Ti3La4O12 in R-3, at 6 GPa by DFT-PBEsol → V/N 11.7 Å³/atom; vs measured: Ti3La4O12 (R-3) at ambient pressure: volume = 12.33 Å³/atom (diffraction)
CrFBr2 in Immm by rev-vdW-DF2 → V/N 21.5 Å³/atom
HgB2GeO6 in R-3, (11-20)-plane biaxial strain: -2.25% by DFT-HSE06 → calculated minimum vertical band gap 4.165 eV
Be4HgSe2Te3 in R3m by MACE-MPA-0+D3(BJ) (machine-learned potential) → bulk elastic modulus 62 GPa